First-principles data

CdZnS2 (P-4m2, tetragonal) / DFT-PBEsol / calculated E_gap: 1.37 eV
Mg5HgSTe5 (Cm, monoclinic) / DFT-PBEsol / mean bond length at the Te site for 4-fold coordination: 2.786 angstrom
In3Al2N5 (Cm, monoclinic) / DFT-PBEsol / direction-averaged hole mass m_h (harmonic mean): 0.876 mₑ
CuI (copper(I) iodide) (P4/nmm, tetragonal), two-dimensional (2D) nanosheet, 3 layers / r²SCAN+D3(BJ) / E_vac − E_CBM: 2.55 eV; vs measured: CuI (F-43m): electron affinity 3 eV
GaNb4Se8 (F-43m), (001) surface, 10.4 Å film / PET-OMat-S (machine-learned potential) / surface energy: 0.27 J/m^2
InAl2GaAs3Sb (0 1 0) (Cm, monoclinic), 10.4 Å film / DFT-r2SCAN / surface energy: 0.66 J/m^2
Hf5Te4 (0 0 1) (I4/m, tetragonal), 3.8 Å film / DFT-PBE / surface energy: 1.06 J/m^2
Pb2SSe (Pmn21), (100) surface, 8.6 Å film / DFT-HSE06 / calculated smallest direct gap: 1.684 eV; vs measured: bulk PbS0.5Se0.5 (alloy, Fm-3m): band gap 0.33 eV (300 K)
TaSnSe2S2 (Pm) / optB88-vdW (remark: doubtful: it includes the strain energy of another functional's geometry) / E_f: -0.68 eV/atom
CdTeMoO6 (P-421m) / rev-vdW-DF2 / calculated smallest direct gap: 3.160 eV; vs measured: band gap 3.59 eV (tetragonal)
Ta2VMn3Sn2 (Amm2, orthorhombic) / DFT-PBEsol / net magnetic moment μ: 0.59 μB/atom
IrCu (11-20) (P-6m2, hexagonal), 5.3 Å film / WC (remark: doubtful: it includes the strain energy of another functional's geometry) / surface energy: 2.72 J/m^2
zinc-blende GaP (F-43m), (110) surface, 11.7 Å film / DFT-PBEsol / E_vac − E_CBM: 4.31 eV; vs measured: electron affinity 3.45 eV (single crystal, (110) face, cleaved surface, approximate preliminary value, photoemission)
TaNbAsP (Imm2), (010) surface, 6.8 Å film / DFT-PBE / surface energy: 2.39 J/m^2
LiInS2, (11-20) film, about 8 Å thick (on the ordered crystal's own axes), with O for the outermost S / HSE06@PBE / E_vac − E_CBM: 3.08 eV
AgSe, (110) film, about 10 Å thick / DFT-PBEsol / D(E) averaged from about 0.2 eV below to about 0.2 eV above E_F: 0.907 states/eV per atom
Ge5SSe2Te2 (Cm), (010) surface, 6.0 Å film / DFT (LDA) (remark: doubtful: it includes the strain energy of another functional's geometry) / surface energy: 0.60 J/m^2
alpha-quartz germanium dioxide / DFT-PBE / mean atomic volume: 14.4 Å³ per atom; vs measured: volume 13.54 Å³/atom (298 K, diffraction)
MgZn3O4 (Amm2) / SCAN / direction-averaged hole mass m_h (harmonic mean): 0.720 mₑ
C (carbon) (R-3m, rhombohedral) / DFT (LDA) / mean atomic volume: 8.9 Å³ per atom; vs measured: C (Fd-3m): volume 5.67 Å³/atom (293 K, diffraction)
ZrS2 (zirconium disulfide), As on the S site in a sheet, under +1% of biaxial strain in its plane, 12.5% As / DFT-HSE06 / calculated energy separation between the highest filled and lowest empty states: 0.000 eV
AlTaO4 (aluminum tantalate) (C2/m, monoclinic), (1 1 0) facet, 3.6 Å film / DFT (LDA) (remark: doubtful: it includes the strain energy of another functional's geometry) / surface energy: 1.03 J/m^2
HfZr2TiO8 (Fmm2), N substituting for O (4-fold site), 1 in 16 / DFT-PBE / net spin magnetization integrated over the cell: 1 μ_B / largest local magnetic moment (spin contribution): 0.549 μ_B
Pb2HfTiO6 (R3m, rhombohedral) / mBJ / direction-averaged hole mass m_h (harmonic mean): 0.764 mₑ